Simulation summary

Crystal & Space group & Case & Method & Remark & Result & expt. \\
\hline
Ca₃Sb₂Se₆Th₃ & R3 & - & r2SCAN+rVV10 & - & net magnetic moment 0.00 μB per atom & - \\
AuCuNa₂O₄ & P2/c & - & r2SCAN+rVV10 & - & formation energy -1.04 eV per atom & - \\
InO₄Tc & I4₁/a & - & r²SCAN & - & volume 16.2 Å³ per atom & - \\
La7Pt3 & P63mc & - & r²SCAN & - & volume 30.7 Å³ per atom & - \\
Hg₁₅Ni₂O₃ & C2/m & - & r²SCAN & the magnetic order is undecided & largest atomic moment 1.40 μB; magnetisation 0.00 T; size of the spin polarisation at Fermi level 0.0 %; lead of parallel spins over the best other order -14 meV per magnetic atom & - \\
ISTm & Pmmn & - & GGA-PBE & - & formation energy -1.82 eV per atom & - \\
S₆ScTm₃ & R3 & - & HSE & 4f levels left out & theoretical band gap 2.97 eV & - \\
NaMgSb & P4/nmm & - & rev-vdW-DF2 & - & formation energy -0.54 eV per atom & - \\
Cs4Si5 & I4 & - & r²SCAN & - & formation energy -0.08 eV per atom & - \\
cubic N₄Si₃ & - & - & r²SCAN & - & electronic permittivity by r2SCAN 4.90 & N4Si3 (phase not stated): electronic permittivity = 4 \\
Ba₂Hf₂KO₉Sb & P-3m1 & - & r²SCAN & - & electronic permittivity by r2SCAN 4.13 & - \\
C14 HfMn2 & P63/mmc & - & GGA-PBE & - & net magnetic moment 0.39 μB per atom & - \\
Ti4O5 & I4/m & - & GGA-PBE & - & shear modulus 74 GPa; Young's modulus 198 GPa & - \\
Cd₂O₄Pd & Pbam & - & r²SCAN & - & net magnetic moment 0.00 μB per atom & - \\
BiFePbSe₄ & Imm2 & - & r2SCAN linear response, Monte Carlo & - & Néel temperature by linear response 450 K & - \\
Al₃LaPt₂ & C2/m & - & DFT-LDA & - & volume 18.2 Å³ per atom & - \\
AsMn₃Rh₄ & R-3m & - & r2SCAN+rVV10 & - & density 9.78 g/cm³; energy above competing phases -7 meV/atom; cohesive energy 5.09 eV/atom; states at Fermi level 0.19 per eV per atom & - \\
AlInP₂ & P1 & - & r2SCANh & - & theoretical least direct gap 2.61 eV; density 3.71 g/cm³ & In0.5Al0.5P (zincblende random alloy, F-43m): smallest direct gap = 2.6 eV (film, low-temperature optical absorption) \\
I₄PdRb₂ & P4/mmm & - & r2SCAN+rVV10 & - & density 4.24 g/cm³; energy above competing phases 20 meV/atom; cohesive energy 2.78 eV/atom & - \\
Br₂Mn & Pn-3m & - & r2SCAN+U+rVV10 & - & density 3.74 g/cm³; energy above competing phases 225 meV/atom & Br2Mn (hexagonal, P-3m1): density = 4.38 g/cm³ \\
HfNi₂Si₂ & I4/mmm & - & r²SCAN & - & shear modulus 86 GPa; Young's modulus 224 GPa & - \\
CuF₄K₂ & Cmce & - & r2SCAN+rVV10 & - & volume 15.1 Å³ per atom & volume = 15.85 Å³/atom (diffraction) \\
CuHS & P2₁2₁2₁ & - & GGA-PBE & - & formation energy -0.17 eV per atom & - \\
Y2Ni3Rh & R-3m & - & r²SCAN & - & formation energy -0.49 eV per atom & - \\
NiGa2S4 & P-3m1 & - & r2SCAN+rVV10 & - & volume 19.4 Å³ per atom & - \\
Mg₂Ni₃O₈ & C2/m & no spin & r2SCAN+U & - & theoretical band gap 0.00 eV & - \\
beta-Cl₄Th & - & no spin & r2SCAN+rVV10 & - & density 4.60 g/cm³; cohesive energy 4.89 eV/atom & Cl4Th (I41/amd): cohesive energy = 4.75 eV per atom (heats of formation); Cl4Th (tetragonal, I41/amd): density = 4.59 g/cm³ (298 K) \\
Bi₂Mg₅Pb & P-3m1 & - & r²SCAN & - & density 5.51 g/cm³; energy above competing phases 36 meV/atom; cohesive energy 2.22 eV/atom; states at Fermi level 0.03 per eV per atom & - \\
CrLa₂O₄ & I4/mmm & - & r2SCAN+U & - & formation energy -3.26 eV per atom & - \\
H₇ScV₂ & I4₁md & - & r²SCAN & - & formation energy -0.29 eV per atom & - \\
NaO₃RbTi & C2/c & - & r²SCAN & - & volume 14.9 Å³ per atom & - \\
In(TeO3)Br & P21/c & - & r2SCAN+rVV10 & - & net magnetic moment 0.00 μB per atom & - \\